Benchmark for Tl2Ba4Cu2HgO10 (I4/mmm)

Volume: expt.: 16.53 Å³/atom (diffraction) | calculated: r2SCAN+U 17 Å³/atom; DFT-r2SCAN 16.93 Å³/atom